First-principles data

Mn3NiCu2Al6 (P2/m), at 3 GPa by PBEsol -> density of states within about 0.4 eV of the Fermi level 0.468 states/eV per atom, spin polarisation near the Fermi level -18.35 %, largest spin moment on one atom 2.062 μB
cubic perovskite CsMnF<sub>3</sub> by PBEsol (remark: not the ground state) -> shear modulus (Hill average) 30.84 GPa, Young's modulus (Hill average) 80.69 GPa, elastic constant C11 110.4 GPa, elastic constant C12 50.07 GPa, elastic constant C44 31.30 GPa, largest spin moment on one atom 4.468 μB [measured: ordered moment 4.77 μB (for Mn, 10 K, neutron powder diffraction)]